Calculated properties

With DFT (r2SCAN), we obtain for Ta2O5 in C2221 a mean atomic volume of 12.2 Å3/atom. In experiments on Ta2O5 (Pmmm), the volume is 12.73 Å³/atom (diffraction).
Calculations on NiRu3Os6Cu6Zn2H2 in P3m1 with DFT (r2SCAN) yield a mean atomic volume of 12.0 Å3/atom.
Calculations on monoclinic RbCu2TaS4 in C2/m with DFT (r2SCAN) yield a mean atomic volume of 21.6 Å3/atom.
With DFT (r2SCAN), we obtain for LaAgSe in P63/mmc a mean atomic volume of 25.1 Å3/atom.